DFT results

With bond-order (force field), we obtain for zinc-blende GaAs in F-43m a mean atomic volume of 22.7 Å³ per atom. Experiment gives it a volume of 22.59 Å³/atom (diffraction).
With HSE06, we obtain for AlIn2N3 in P3m1, #156 a calculated lowest direct bandgap of 1.295 eV.
Calculations on AlB3As4 in P-43m, #215 (-3% biaxial strain in the (001) plane) with HSE06 (remark: doubtful: it includes the strain energy of another functional's geometry) yield an E_strain of 29.89 meV/atom.
With r2SCAN, we obtain for fcc K a mean atomic volume of 76.7 Å³ per atom. In the lab, K (Im-3m) shows a volume of 72.23 Å³/atom (78 K, diffraction).
Calculations on Cu3Co in R-3m, #166 with PET-OMat-S (machine-learned potential) (remark: without LO-TO splitting) yield a highest Γ-point phonon frequency of 262 cm-1.
Calculations on AlRu5Ta2Ti2 in Amm2, #38 (+2% uniaxial strain along [001]) with r2SCAN yield an E_strain of 5.264 meV/atom and a σ (uniaxial, tension positive) of 5.894 GPa.
Calculations on Rh3Re in P63/mmc, #194 with PBE yield a DOS within ~0.2 eV of E_F of 1.143 states/eV per atom.
With PBEsol, we obtain for a two-dimensional crystal of Sn2ZrHfSe8 (+1.2% uniaxial strain in its plane, at right angles to a shortest lattice vector) (remark: without LO-TO splitting) a highest Γ-point phonon frequency of 234 cm-1.
With PBE, we obtain for ordered PbS0.5Se0.5 in R-3m, #166 (started as R-3m) a mean atomic volume of 28.4 Å³ per atom.
Calculations on HfN in Fm-3m, #225 (on the lattice of InN) with AM05+SOC yield a DOS within ~0.2 eV of E_F of 0.331 states/eV per atom and a mean Fermi velocity ⟨v_F⟩ of 10.02 10⁵ m/s.
Calculations on BeHgS2 in P3m1, #156 with PBEsol yield a K_0 of 70 GPa.
Calculations on Mg7La in P4/mmm (-2% biaxial strain in the (001) plane) with PBE+D4 yield a ⟨σ_∥⟩ (tension positive) of -1.103 GPa.
Calculations on TiAgSc2N4 in P-6m2, #187 (-0.5% biaxial strain in the (0001) plane) with PBE yield a mean atomic volume of 13.1 Å³ per atom.
Calculations on TlBiSe2 in R-3m with PBEsol yield a lowest zone-centre optic mode frequency (negative when imaginary) of 46.25 cm-1.
With PBEsol, we obtain for IrScSi3 in I4mm, #107 a lowest zone-centre optic mode frequency (negative when imaginary) of 95.71 cm-1.
With r2SCAN, we obtain for SrV2CrO7 in Pmmn a largest local spin magnetic moment μ_spin of 2.100 Bohr magnetons.
Calculations on ZrBaO3 in I4/mcm, #140 with PBE yield a calculated lowest direct bandgap of 3.151 eV. Experiment gives ZrBaO3 (cubic perovskite, Pm-3m) a smallest direct gap of 5.3 eV (Gamma-Gamma).
With HSE06@PBE, we obtain for α-KHF2 in I4/mcm (+0.75% uniaxial strain along [100]) a calculated lowest direct bandgap of 9.102 eV.
Calculations on a sheet of InSbSeTe2 (on the lattice of BiSbSeTe2) with HSE03 yield a calculated energy gap of 0.94 eV.
Calculations on NiMnB2P2 in P1, #1 (on the lattice of MnIrB2P2) with PBE yield a calculated energy gap of 0.00 eV.
With revPBE, we obtain for Cu2PbO2 in I41/amd, #141 (remark: doubtful) a harmonic mean of the directional hole effective masses of 1.038 mₑ.
With PET-OMat-S (machine-learned potential), we obtain for griceite (LiF) (at 2.5 GPa) a mean atomic volume of 8.0 Å³ per atom. In experiments on LiF (Fm-3m) at ambient pressure, the volume is 8.17 Å³/atom (diffraction).
Calculations on LiNbO2 in P63/mmc with PBE+SOC yield a calculated energy gap of 1.58 eV.
Calculations on zinc-blende GeC in F-43m, #216 with r2SCAN yield a VRH shear modulus G of 161.2 GPa, a Young's modulus E in the Hill approximation of 376.0 GPa, a C11 of 338.4 GPa, a C12 of 112.4 GPa and a C44 of 204.6 GPa.
Calculations on GaCuAsBr in I212121, #24 (-0.75% uniaxial strain along [100]) with PET-OMAD-S+D3(BJ) (machine-learned potential) yield a mean atomic volume of 22.2 Å³ per atom.
With PBE, we obtain for ordered GaTe0.5S0.5 in R-3m, #166 a K_0 of 54 GPa.
Calculations on Si4Ge3C in P-43m, #215 with PBEsol yield a ΔE_f of 0.20 eV per atom.
With PET-OMat-S (machine-learned potential), we obtain for RuVSi in P-62m, #189 a C44 of 89.49 GPa, a ν_VRH of 0.325, a longitudinal acoustic velocity (polycrystalline average) of 6.563 km s⁻¹, a polycrystalline transverse sound velocity of 3.341 km s⁻¹ and a Debye temperature Θ_D from the average sound velocity of 466.1 K.
With PBEsol, we obtain for TiNaKO3 in C2/c, #15 (+3% uniaxial strain along [010]) an E_strain of 2.994 meV/atom and a σ (uniaxial, tension positive) of 2.362 GPa.
With PBEsol, we obtain for VCo2Li3O6 in C2/m, #12 (-2% uniaxial strain along [010]) a mean atomic volume of 8.1 Å³ per atom.
With PBEsol, we obtain for AlGaSe3 in R-3, #148 (remark: doubtful: the gap is so narrow that the bands may be crossed or inverted) a calculated lowest direct bandgap of 0.255 eV.
With PBE, we obtain for GaCa2SbO6 in P4/mmm, #123 a mean atomic volume of 12.3 Å³ per atom.